Calculated properties

## Be2 N4 Si1 Sn1 (I-4)
AM05 results
calculated bandgap: 2.91 eV

## I1 K1 Pt1 S6 (P312)
MACE-MPA-0 (machine-learned potential) results
Hill-averaged shear modulus G_H: 7.29 GPa
E_Hill: 19.42 GPa
c11: 39.74 GPa
c12: 22.38 GPa
c13: 11.81 GPa
c33: 19.44 GPa

## Pb2ZrRuO6 (P4/mmm)
PBE results
remark: without LO-TO splitting
highest Γ-point phonon frequency: 696 1/cm

## Cr3 O6 Ti1 (R3)
MACE-MPA-0 (machine-learned potential) results
atomic volume: 10.7 Å^3/atom

## 3C-silicon carbide (F-43m)
rev-vdW-DF2 results
relative energy vs. the P63mc polymorph: -0.38 meV per atom

## In3GaSb4 (P3m1), +1.5% biaxial strain in the (0001) plane
PBEsol results
atomic volume: 33.9 Å^3/atom

## SrPtAs (P63/mmc)
r2SCAN results
DOS near E_F (about ±0.2 eV): 0.578 states/eV per atom

## ZnGePAs (R3m)
PBE results
atomic volume: 22.3 Å^3/atom

## As1 B1 In2 P2 (P3m1)
PBEsol+D3(BJ) results
atomic volume: 20.7 Å^3/atom

## Ge1 Si3 (P-4m2)
GFN1-xTB (tight binding) results
remark: without LO-TO splitting
highest Γ-point phonon frequency: 436 1/cm
experiment: Si0.75Ge0.25 (diamond-type random alloy, Fd-3m): highest zone-centre phonon 502 cm⁻¹ (film, 300 K, Raman scattering)

## Mg1 Tm1 (Pm-3m)
PBE results
volumetric mass density: 5.562 g/cm3
average distance from each atom to its closest neighbor: 3.346 Å
cell parameter a: 3.864 Å
avg. NN distance at the Mg site (8 neighbors): 3.346 Å
experiment: a = 3.707 Å (diffraction)

## PtNi3Al4 (P4/mmm)
PET-OMat-S (machine-learned potential) results
atomic volume: 12.7 Å^3/atom